* U<sub>4</sub>CPS<sub>2</sub> (space group R-3m): HSE06 hybrid DFT D<sub>calc</sub> 10.70 g cm⁻³
* RbBa<sub>2</sub>Ta<sub>3</sub>O<sub>10</sub> (space group P4/mmm): r2SCAN+rVV10 magnetic moment per atom 0.00 μ_B/atom
* Rb<sub>3</sub>TaS<sub>4</sub> (space group I-43m): G0W0 with the Bethe-Salpeter equation (from r2SCAN) calculated optical energy gap from BSE on top of G0W0 3.44 eV, lowest direct excitonic transition energy from G₀W₀ and the Bethe–Salpeter equation 3.44 eV, calculated binding energy of the exciton associated with the optical gap 1.18 eV
* Li<sub>2</sub>VF<sub>6</sub> (space group P-31m): r2SCAN+rVV10 calculated bandgap 0.71 eV
* CaMgSn (space group F-43m): HSE06 hybrid DFT calculated smallest valence-to-conduction band separation at the same k-point 1.79 eV
* NaZnAlAs<sub>2</sub> (space group I-4m2): HSE06 hybrid DFT calculated smallest valence-to-conduction band separation at the same k-point 1.51 eV
* Mg2CdAs2 (space group Pm): r2SCAN+rVV10 bulk modulus B 59 GPa
* LiCuNbBr<sub>7</sub> (space group P1): r2SCAN+rVV10 volume 26.7 Å³ per atom
* YCo<sub>5</sub> (space group P6/mmm): PBEsol+DMFT at 600 K with a fixed double counting magnetic-ion PDOS normalized to the total DOS at the poorer DMFT gap edge (0 when the gap is absent or determined by a wide band) 0.0 %, mean persistent Co moment (DMFT) 0.7 Bohr magnetons
* K<sub>2</sub>Pb<sub>2</sub>O<sub>3</sub> (space group I2<sub>1</sub>3): HSE06 hybrid DFT E<sub>f</sub> -1.23 eV atom⁻¹
* CsNa2Br3 (space group Immm): r2SCAN+rVV10 D<sub>calc</sub> 3.47 g cm⁻³, decomposition energy ΔE<sub>d</sub> (compound minus competing phases) 35 meV atom⁻¹, E<sub>coh</sub> 3.10 eV atom⁻¹
* Sm<sub>2</sub>MnReO<sub>6</sub> (space group P2<sub>1</sub>/c): HSE06 hybrid DFT (remark: 4f levels left out) calculated smallest valence-to-conduction band separation at the same k-point 3.02 eV
* Fe7Al (space group Im-3m): DFT (PBE) magnetic moment per atom 2.00 μ_B/atom
* La2Co5C3 (space group P4/mbm): r2SCAN meta-GGA D<sub>calc</sub> 7.35 g cm⁻³, decomposition energy ΔE<sub>d</sub> (compound minus competing phases) 88 meV atom⁻¹, E<sub>coh</sub> 5.54 eV atom⁻¹, DOS(E<sub>F</sub>) 0.44 per eV per atom
* PtO<sub>2</sub> (space group C2/m): HSE06 hybrid DFT calculated bandgap 2.15 eV; vs lab value: PtO2 (P-3m1): band gap 1.3 eV (film, optical)
* Li2MnO2 (space group P-3m1), double counting: following, kelvin: 600: PBEsol+DMFT at 600 K, paramagnetic paramagnetic DMFT band gap 4.8 eV, maximum persistent local magnetic moment along one axis in the paramagnetic state (DMFT) 4.9 Bohr magnetons, maximum DMFT instantaneous local moment √⟨m_z²⟩ 4.87 Bohr magnetons
* RbNa<sub>2</sub>AuSi<sub>4</sub> (space group I4/mcm): r2SCAN+rVV10 magnetic moment per atom 0.00 μ_B/atom
* YScSi<sub>3</sub> (space group Cmcm): r2SCAN meta-GGA volume 18.5 Å³ per atom
* Co<sub>2</sub>Mn<sub>2</sub>O<sub>5</sub>(OH)<sub>3</sub> (space group P1): r2SCAN+rVV10 D<sub>calc</sub> 5.17 g cm⁻³, decomposition energy ΔE<sub>d</sub> (compound minus competing phases) 31 meV atom⁻¹, E<sub>coh</sub> 4.65 eV atom⁻¹
* tetragonal FeSi<sub>2</sub>: r2SCAN+rVV10 E<sub>f</sub> -0.24 eV atom⁻¹; vs lab value: formation enthalpy -77.8 kJ/mol (tetragonal)
* Ta<sub>2</sub>W<sub>2</sub>C<sub>3</sub> (space group R-3m): r2SCAN meta-GGA magnetic moment per atom 0.00 μ_B/atom
* K2Au4S3 (space group P-421m): r2SCAN meta-GGA magnetic moment per atom 0.00 μ_B/atom
* BaNi<sub>2</sub>V<sub>2</sub>O<sub>8</sub> (space group R-3): r2SCAN+U E<sub>f</sub> -2.31 eV atom⁻¹
* KLiGeF6 (space group P31c): HSEsol magnetic moment per atom 0.00 μ_B/atom